## B2 PdMg, under biaxial strain of +1% in the (001) plane
DFT (r2SCAN) results
calculated E_gap: 0.00 eV

## α-GeTe in R3m, -2% biaxial strain in the (0001) plane
PBE0@PBE results
calculated E_gap: 1.08 eV
experiment: unstrained GeTe (distorted rock salt, R3m): band gap 0.6 eV

## 2H delafossite GaCuO2
rev-vdW-DF2 results
calculated E_gap: 0.55 eV
experiment: GaCuO2 (phase not stated): optical gap 3.6 eV (direct absorption edge, at F and L points)

## NaNCO in R3m
GLLB-SC results
calculated E_gap: 8.24 eV

## α-MgH2, at 7.5 GPa
PW91 results
calculated E_gap: 3.82 eV

## TlCuS2 in I-42d, using the CuTlSe2 cell parameters
DFT (PBEsol) results
calculated E_gap: 0.00 eV

## AlN, at 1.5 GPa
GW (G₀W₀@PBEsol) results
calculated E_gap: 5.84 eV
experiment: AlN (P63mc) at ambient pressure: band gap 6.3 eV (direct)

## InI in Cmcm
WC results
calculated E_gap: 1.19 eV

## half-Heusler ScNiSb in F-43m
hybrid DFT (HSE06) results
calculated E_gap: 0.41 eV
experiment: band gap 0.38 eV (Arrhenius fit of resistivity)

## LiRhO2 in R-3m, on the lattice of LiCoO2
DFT (PBE) results
calculated E_gap: 1.16 eV

## AlBN2 in R3m, [0001] axis strained uniaxially by +1%
PBE0@PBE results
calculated E_gap: 5.04 eV

## V3Co in Pm-3n
DFT (PBE) results
calculated E_gap: 0.00 eV

## HfTi2N3 in I4/mmm
LDA (VWN) results
calculated E_gap: 0.00 eV

## WSiC2 in P-4m2
r2SCAN+SOC results
calculated E_gap: 0.00 eV

## Al2PSb in P3m1, at 1 GPa
HSE06@PBE results
calculated E_gap: 0.93 eV

## GaSc2N3 in I4/mmm, using the Sc2AlN3 cell parameters
rSCAN results
calculated E_gap: 0.78 eV

## θ-TaN, [0001] axis strained uniaxially by +1.5%
DFT (PBEsol) results
calculated E_gap: 0.00 eV
experiment: unstrained TaN (ε, hexagonal, P-62m): band gap 0 eV (a metal, no gap)

## Ba4Te3S in Pm-3m
revPBE results
calculated E_gap: 2.30 eV

## BaGe in Cmcm, using the BaSi cell parameters
DFT (PBE) results
calculated E_gap: 0.00 eV

## 6H-SiC in P63mc, +0.8% biaxial strain in the (11-20) plane
HSE06@PBE results
calculated E_gap: 2.87 eV
experiment: unstrained SiC (6H, P63mc): band gap 3.0 eV (UV-Vis-NIR transmission)

## CaGe2 in I4/mmm
DFT (PBEsol) results
calculated E_gap: 0.00 eV

## TiNaSe2 in R-3m
DFT (PBEsol) results
calculated E_gap: 0.00 eV

## zinc-blende ZnS in F-43m, -1% biaxial strain in the (001) plane
HSE06@PBE results
calculated E_gap: 3.41 eV
experiment: unstrained ZnS (sphalerite, F-43m): band gap 3.6 eV (at Γ)

## VTiC2 in P-4m2, using the TiSiC2 cell parameters
DFT (PBE) results
calculated E_gap: 0.00 eV

## SrAs2O6 in P-31m
PBE0@PBE results
calculated E_gap: 6.09 eV

## Nb in Im-3m, -0.75% biaxial strain in the (001) plane
optB86b-vdW results
calculated E_gap: 0.00 eV
experiment: unstrained Nb (Im-3m): band gap 0 eV (a metal, no gap)

## InAl2N3 in P-3m1, on the lattice of GaAl2N3
GLLB-SC results
calculated E_gap: 5.43 eV

## AlAs, under biaxial strain of +1.5% in the (110) plane
DFT (PBEsol) results
calculated E_gap: 1.23 eV
experiment: unstrained AlAs (zinc blende, F-43m): band gap 2.15 eV (300 K, indirect)

## InAlSb2 in P-4m2
GW (G₀W₀@PBE) results
calculated E_gap: 1.09 eV

## B3 BeTe
HSEsol results
calculated E_gap: 2.53 eV
experiment: band gap 2.8 eV

## Ca3NSb in Pm-3m
HSE03 results
calculated E_gap: 0.92 eV

## ZnBeSe2 in R3m, under biaxial strain of +1% in the (0001) plane
PBE0@PBE results
calculated E_gap: 4.10 eV